* Ba₃GeO (space group Pm3̄m, #221): LDA cell volume per atom 29.1 Å^3/atom
* VGaS₄ (space group Pnc2, #30): PET-OMAD-S (machine-learned potential) cell volume per atom 17.1 Å^3/atom
* Ti₂FeSi₂ (space group C2/m, #12), -1% biaxial strain in the (001) plane: r²SCAN cell volume per atom 13.7 Å^3/atom
* C₅H₁₃Cl₃N₂Mg (space group P2₁, #4): r2SCAN+D3(BJ) cell volume per atom 10.9 Å^3/atom
* C22H14N2 (space group P21/c), at 1 GPa: r2SCAN+rVV10 cell volume per atom 8.5 Å^3/atom [lab value: C22H14N2 (P21/c) at ambient pressure: volume 9.59 Å³/atom (293 K, diffraction)]
* Al₄Cu₃Ir (space group Cmmm, #65): r²SCAN cell volume per atom 13.0 Å^3/atom
* MnS (space group Fm3̄m, #225): r²SCAN (remark: not the ground state) cell volume per atom 17.8 Å^3/atom [lab value: volume 17.82 Å³/atom (diffraction)]
* AlCuLuBaO₅ (space group P4mm, #99): r²SCAN cell volume per atom 12.3 Å^3/atom
* Pb3SnCd2Te6 (space group P-3m1), P-3m1 order with 17% unlike pairs: GGA-PBEsol cell volume per atom 30.8 Å^3/atom
* D022 Al₃V (space group I4/mmm, #139): PET-OMAD-S (machine-learned potential) cell volume per atom 14.4 Å^3/atom
* Mo3S4Se2 (space group Cm), -1.5% biaxial strain in the (001) plane: PET-OMat-S+D3(BJ) (machine-learned potential) cell volume per atom 17.8 Å^3/atom
* 4H-SnS₂: LDA cell volume per atom 21.5 Å^3/atom
* In3Sn (space group P63/mmc): r²SCAN cell volume per atom 26.7 Å^3/atom
* AuV₂ (space group C2/m, #12), +1% biaxial strain in the (100) plane: GGA-PBEsol cell volume per atom 14.4 Å^3/atom
* TaHf₂VSi₄ (space group Pmmm, #47), at 12 GPa: r²SCAN cell volume per atom 14.7 Å^3/atom
* Ti₂AgLi₃Cs₄Te₈ (space group C2, #5): PET-OMat-S (machine-learned potential) cell volume per atom 37.8 Å^3/atom
* ordered Ag₂Sn₀.₅Ge₀.₅S₃ (space group Cm, #8), at 8 GPa: GGA-PBEsol cell volume per atom 19.2 Å^3/atom
* AlTaNi2 (space group P4/mmm): HSEsol cell volume per atom 12.5 Å^3/atom
* ordered Cu₂Al₀.₅In₀.₅S₃ (space group Cm, #8), -2% uniaxial strain along [001]: HISS cell volume per atom 18.9 Å^3/atom
* RuPd3Ni2Si3 (space group Amm2): PET-OMat-S (machine-learned potential) cell volume per atom 13.2 Å^3/atom
* CCl₃F₃Si (space group C2/m, #12): LDA cell volume per atom 18.4 Å^3/atom [lab value: volume 21.24 Å³/atom (diffraction)]
* ordered Mg₀.₄Hg₀.₄Zn₀.₂Te (space group R3m, #160), R3m order with 0% unlike pairs: GGA-PBEsol cell volume per atom 32.8 Å^3/atom
* MnCr₃ (space group Cmcm, #63): GGA-PBEsol cell volume per atom 10.9 Å^3/atom
* Ba3NiNb2O9 (space group P-3m1), -2.25% uniaxial strain along [11-20]: CHGNet 0.3.0 (machine-learned potential) cell volume per atom 14.0 Å^3/atom